DFT results

| crystal | space group | case | functional | V/N [Å3/atom] | experiment |
|---|---|---|---|---|---|
| InGeSb2 | R-3m | - | GGA-PBEsol | 25 | - |
| TiIrSi2 | Pmc21 | - | HSE03 | 14 | - |
| In2O3 | R-3 | - | r2SCAN-L | 14 | In2O3 (R-3c): volume 12.61 Å³/atom (diffraction) |
| rock-salt BaO | - | - | r2SCAN meta-GGA | 21 | - |
| In3BN3P | P3m1 | (11-20) biaxial strain, ε = +1% | HISS | 15 | - |
| Li3PSe4 | I-42m | - | HSE06 hybrid DFT | 23 | - |
| BaMgCu2P2 | P-3m1 | (11-20) biaxial strain, ε = +0.5% | HSE06 hybrid DFT | 19 | - |
| ordered Sn0.1Si0.3Ge0.6 | Cm | - | HSE06 hybrid DFT | 23 | - |
| HfSnO4 | I-4m2 | - | vdW-DF3-opt2 | 14 | - |
| wurtzite SiGe | P63mc | at 4 GPa | r2SCANh | 20 | - |
| Mg4ZnS5 | R3m | - | optB88-vdW | 23 | - |
| La2Cu2GeAl | P-6m2 | - | PET-OMat-S (machine-learned potential) | 23 | - |
| LaY3 | P-6m2 | - | HSE06 hybrid DFT | 35 | - |
| MgAgAsO4 | Cmcm | - | r2SCAN+D3(BJ) | 12 | - |
| Sb2O2Se | P21/m | - | HSE06+D3(BJ) | 21 | - |
| CsNaCdO2 | C2/m | - | MACE-MPA-0 (machine-learned potential) | 21 | - |